Calculated properties

compound; symmetry; system; experimental value; theory; remark; result
orthorhombic TlNa₂Bi; Pmmn; -; -; PBEsol; -; lowest ω_opt(Γ) (< 0 if imaginary) 31.13 1/cm
monoclinic Al₂Si₂O₇; P2₁/c; -; -; PBEsol; -; incompressibility 139 GPa
trigonal Ga₃Al₃P₄Sb₂; P3m1; lattice parameters set to Ga₃Al₃P₄As₂ values; -; PBEsol; -; incompressibility 96 GPa
orthorhombic MoCo₆Ti₅; Cmmm; -; -; PET-OMat-S (machine-learned potential); without LO-TO splitting; top zone-centre optical mode 313 1/cm
hexagonal Mo₃GaC₂; P6₃/mmc; lattice parameters set to Cr₃GaC₂ values; -; r2SCAN; -; "electronic DOS in a window of about ±0.4 eV centered on the Fermi energy 0.550 states/eV per atom; GH 163.1 GPa; VRH-averaged elastic modulus E 434.3 GPa; elastic stiffness c11 585.8 GPa; elastic stiffness c12 325.8 GPa; elastic stiffness c13 370.2 GPa"
A15 V₃Sn; Pm-3n; -; formation enthalpy = -66.9 kJ/mol (cubic, 298 K); LDA; -; ΔHf -0.1 eV per atom
rhombohedral In₄BNSb₄; R3m; -; -; PBEsol; -; ΔHf 0.3 eV per atom
trigonal Co₅Ni₂Si₂Ge₂; P3m1; -; -; PBEsol; -; magnetic moment 0.0 μB/atom
Mo15Ru; Pm-3m; -; -; PET-OMat-S (machine-learned potential); -; ΔHf 0.0 eV per atom
Zr4Pd4In2BiSb; I-4; -; -; PET-OMAD-S (machine-learned potential); -; cell volume per atom 21 A^3/atom
KLuO2; P63/mmc; -; -; MACE-MPA-0 (machine-learned potential); -; cell volume per atom 16 A^3/atom
orthorhombic LiAgAl₂Sn₂Se₈; Imm2; -; -; GW (G0W0@PBEsol); -; "absorption edge at α = 10 μm⁻¹ 2.684 eV; power reflection coefficient at 589 nm 24.64 %; real part of the complex refractive index at 589 nm 2.927; extinction coefficient at 589 nm 0.342; real part of the complex refractive index at 193 nm 2.083; extinction coefficient at 193 nm 2.318"
B19 TiPt; Pmma; +1.5% uniaxial strain along [010]; unstrained TiPt (Pm-3m): volume = 16.26 Å³/atom (diffraction); MACE-MPA-0 (machine-learned potential); -; cell volume per atom 16 A^3/atom
trigonal KTlBiH; P3m1; -; -; PBEsol; -; lowest ω_opt(Γ) (< 0 if imaginary) 82.26 1/cm
trigonal SnMo₂Se₈; P-3m1; -; -; TPSS; doubtful: it includes the strain energy of another functional's geometry; ΔHf 0.0 eV per atom
trigonal Cd₅ZnS₃Se₃; P3m1; -0.75% equibiaxial strain in (10-10); -; MACE-MPA-0 (machine-learned potential); -; cell volume per atom 27 A^3/atom
GaSeF; P63mc; -; -; TASK; -; directional harmonic mean hole mass ⟨1/mh*⟩⁻¹ 0.257 mₑ
tetragonal CsHI₂; I4/mcm; under uniaxial strain of -1.5% in the [100] direction, other dimensions fixed; -; r2SCAN; -; calculated minimum direct energy gap 4.257 eV
LaCoH5; Immm; at 8 GPa; -; PET-OMat-S (machine-learned potential); -; cell volume per atom 8 A^3/atom
orthorhombic Fe₁₄AlPb; Cmmm; lattice parameters set to Fe₁₄AlGe values; -; HSE12; -; magnetic moment 2.4 μB/atom
orthorhombic TiRuAl; Amm2; -; -; PET-OMAD-S (machine-learned potential); -; ΔHf -0.4 eV per atom
monoclinic Cu₄Zn₂SiGeS₈; C2; under uniaxial strain of +1% in the [010] direction; -; PBEsol; -; cell volume per atom 18 A^3/atom
cubic perovskite KYbF₃; -; -; -; PBEsol; -; incompressibility 67 GPa
Li2InBS4; I-4; -; -; PET-OMAD-S (machine-learned potential); -; incompressibility 50 GPa